Computed values

Dy₈Fe₂Rh₃B₁₂ in C2/m, no. 12 by DFT-PBE -> volume 14 Å³ per atom
Ba₂SnTiO₆ in P4mm, no. 99 by DFT-r2SCAN -> volume 14 Å³ per atom
2H-ScCuO₂ in P6₃/mmc, no. 194 by DFT-PBEsol -> volume 13 Å³ per atom; vs observed: volume 12.78 Å³/atom (11 K, diffraction)
wurtzite MgTe in P63mc, +1% uniaxial strain along [1-100] by r2SCAN+rVV10 -> volume 33 Å³ per atom; vs observed: unstrained MgTe (P63mc): volume 32.42 Å³/atom (diffraction)
PbGe₂SnTe₅ in P3m1, no. 156, at 1 GPa by r2SCAN+rVV10 -> volume 29 Å³ per atom
NbV in Pm3̄m, no. 221 by PET-OMat-S (machine-learned potential) -> volume 16 Å³ per atom
2H-tungsten diselenide, +3% uniaxial strain along [11-20] by PBE+D3(BJ) -> volume 20 Å³ per atom; vs observed: unstrained WSe2 (P63/mmc): volume 20.15 Å³/atom (diffraction)
SnGe₂SiO₈ in P3, no. 143 by DFT-PBE -> volume 19 Å³ per atom
Ce₃HfO₈ in P4/mmm, no. 123, at 3 GPa by DFT-PBE -> volume 13 Å³ per atom
CuGaOTe in R3m, no. 160, at 2 GPa by PET-OMat-S (machine-learned potential) -> volume 16 Å³ per atom
HfWN₂ in Cm, no. 8 by DFT-PBEsol -> volume 11 Å³ per atom
Sc₄InBN₆ in P3m1, no. 156 by DFT-r2SCAN -> volume 13 Å³ per atom
ZnCd3S4 in Amm2, Imm2 order by DFT-PBE -> volume 25 Å³ per atom
Ba₂ZrPbO₆ in Fm3̄m, no. 225, -0.75% biaxial strain in the (111) plane by DFT-PBEsol -> volume 15 Å³ per atom
WP₂ (tungsten diphosphide) in I4/mmm, no. 139 by PBE+D3(BJ) -> volume 13 Å³ per atom; vs observed: WP2 (Cmc21): volume 14.64 Å³/atom (diffraction)
ScBiO₃ in P6₃/mmc, no. 194 by PET-OMat-S+D3(BJ) (machine-learned potential) -> volume 15 Å³ per atom; vs observed: ScBiO3 (C2): volume 13.73 Å³/atom (diffraction)
Sn₂Ge₃Se₃Te₂ in R3m, no. 160 by PET-OMAD-S (machine-learned potential) -> volume 25 Å³ per atom
V3Fe3Co2 in P-4m2 by DFT-PBEsol -> volume 11 Å³ per atom
cubic barium fluoride, -2% biaxial strain in the (110) plane by DFT-PBE -> volume 20 Å³ per atom; vs observed: unstrained BaF2 (Fm-3m): volume 19.86 Å³/atom (diffraction)
Ge₂SbGaTe₅ in P3m1, no. 156, P3m1 order with 30% unlike pairs by rVV10 -> volume 30 Å³ per atom
TaMo3N4 in R-3m, at 1.5 GPa by DFT-PBEsol -> volume 10 Å³ per atom
Cd2SSe in I212121, +1% biaxial strain in the (001) plane by PET-OMat-S (machine-learned potential) -> volume 28 Å³ per atom
Cu2ZnSiSe4 in I-4 by PET-OMat-S (machine-learned potential) -> volume 22 Å³ per atom
Bi₄P in I4/mmm, no. 139 by PBE+D3 -> volume 28 Å³ per atom
Sr₂PdZnSi₆ in Cm, no. 8, at 20 GPa by revPBE -> volume 16 Å³ per atom
hcp silver in P6₃/mmc, no. 194, started as hcp by PBE+D2 -> volume 18 Å³ per atom; vs observed: volume 17.81 Å³/atom (diffraction)
HfZrO₄ (HZO) in R3̄m, no. 166, at 3 GPa by DFT-PBEsol -> volume 11 Å³ per atom
SnZrS2 in R-3m, at 2 GPa by DFT-PBEsol -> volume 21 Å³ per atom
GaAlNP in Pmm2, no. 25 by DFT-PBE -> volume 16 Å³ per atom
Na₅LiF₆ in C2/m, no. 12, -1.5% uniaxial strain along [100] by DFT-PBE -> volume 12 Å³ per atom
LiAsF₆ (lithium hexafluoroarsenate) in R3̄, no. 148 by DFT-PBEsol (remark: doubtful: two programs disagree under PBEsol) -> volume 12 Å³ per atom
YSc₂GaN₄ in R3̄m, no. 166 by MACE-MPA-0 (machine-learned potential) -> volume 12 Å³ per atom